Simulation summary

1. HgMo$_{6}$S$_{8}$ (R$\bar{3}$): r²SCAN modulus of rigidity 26 GPa, Young modulus 69 GPa
2. ScTi$_{2}$W$_{2}$MoC$_{6}$ (P6$_{3}$/mmc): r²SCAN modulus of rigidity 208 GPa, Young modulus 508 GPa
3. Sc2Ir4ZnAl (P4/mmm): r²SCAN modulus of rigidity 93 GPa, Young modulus 242 GPa
4. Nd2Zr2O7 (Fd-3m): r²SCAN modulus of rigidity 94 GPa, Young modulus 240 GPa [measured: shear modulus = 86 GPa (powder), Young's modulus = 219 GPa (powder)]
5. HfTaSi (Ima2): r²SCAN modulus of rigidity 128 GPa, Young modulus 312 GPa
6. V$_{3}$NiB$_{5}$ (Cmcm): GGA-PBEsol modulus of rigidity 220 GPa, Young modulus 527 GPa
7. 1T-MoS$_{2}$: r2SCAN+rVV10 modulus of rigidity 38 GPa, Young modulus 92 GPa [measured: MoS2 (phase not stated): Young's modulus = 270 GPa (ultrathin 2D layer)]
8. ordered MgSe$_{0.5}$S$_{0.5}$ (R3m): r²SCAN modulus of rigidity 19 GPa, Young modulus 52 GPa
9. Cs$_{4}$GeTe$_{4}$ (P$\bar{4}$3n): r2SCAN+rVV10 modulus of rigidity 5 GPa, Young modulus 12 GPa
10. MnPdPt2O6 (Cccm): r2SCAN+U modulus of rigidity 68 GPa, Young modulus 183 GPa
11. Hf2TaN2 (R3m): GGA-PBEsol modulus of rigidity 136 GPa, Young modulus 347 GPa
12. K$_{2}$CoPt$_{2}$S$_{4}$ (C2/m): r²SCAN modulus of rigidity 10 GPa, Young modulus 27 GPa
13. MgZn5Be4S10 (Cm): r²SCAN modulus of rigidity 43 GPa, Young modulus 109 GPa
14. LiBiSe$_{2}$ (Fd$\bar{3}$m): r²SCAN modulus of rigidity 24 GPa, Young modulus 59 GPa
15. ZnInAlO$_{4}$ (Cmcm): r²SCAN modulus of rigidity 70 GPa, Young modulus 185 GPa
16. Rb7NbBi2Sb2 (Pmn21): r2SCAN+rVV10 modulus of rigidity 5 GPa, Young modulus 14 GPa
17. NdRhGe$_{3}$ (I4mm): r²SCAN modulus of rigidity 48 GPa, Young modulus 124 GPa
18. LiCaPO$_{4}$ (P31c): GGA-PBEsol modulus of rigidity 36 GPa, Young modulus 92 GPa
19. CeInNSe$_{2}$ (R$\bar{3}$m): r²SCAN modulus of rigidity 17 GPa, Young modulus 44 GPa
20. CaYOs4 (P63mc): GGA-PBEsol modulus of rigidity 51 GPa, Young modulus 142 GPa
21. BaS$_{8}$ (C2): r²SCAN modulus of rigidity 6.2 GPa, Young modulus 16.2 GPa
22. CaSi(BO$_{3}$)$_{2}$ (R$\bar{3}$): r²SCAN modulus of rigidity 84 GPa, Young modulus 212 GPa
23. MgHf(BO$_{3}$)$_{2}$ (R$\bar{3}$): r²SCAN modulus of rigidity 87 GPa, Young modulus 218 GPa
24. Ni$_{3}$Sb (I4/mmm): r²SCAN modulus of rigidity 80 GPa
25. LiSc$_{2}$F$_{7}$ (I$\bar{4}$m2): r²SCAN modulus of rigidity 30 GPa, Young modulus 76 GPa
26. langbeinite-type Tl$_{2}$Ni$_{2}$(SO$_{4}$)$_{3}$: r2SCAN+U modulus of rigidity 39 GPa, Young modulus 100 GPa
27. Pd$_{3}$P$_{4}$S$_{2}$ (P2$_{1}$/c): r2SCAN+rVV10 modulus of rigidity 34 GPa, Young modulus 89 GPa
28. Hf$_{2}$InC MAX phase: r²SCAN modulus of rigidity 102 GPa, Young modulus 245 GPa
29. Ga3Se2S (C2/m): r2SCAN+rVV10 modulus of rigidity 16 GPa, Young modulus 41 GPa
30. Ge4Te5 (P-3m1): r²SCAN modulus of rigidity 13 GPa, Young modulus 32 GPa
31. Cs$_{2}$MoO$_{3}$ (Cmcm): r2SCAN+U modulus of rigidity 22 GPa, Young modulus 57 GPa
32. SF$_{4}$ (Fdd2): r2SCAN+rVV10 modulus of rigidity 3 GPa, Young modulus 7 GPa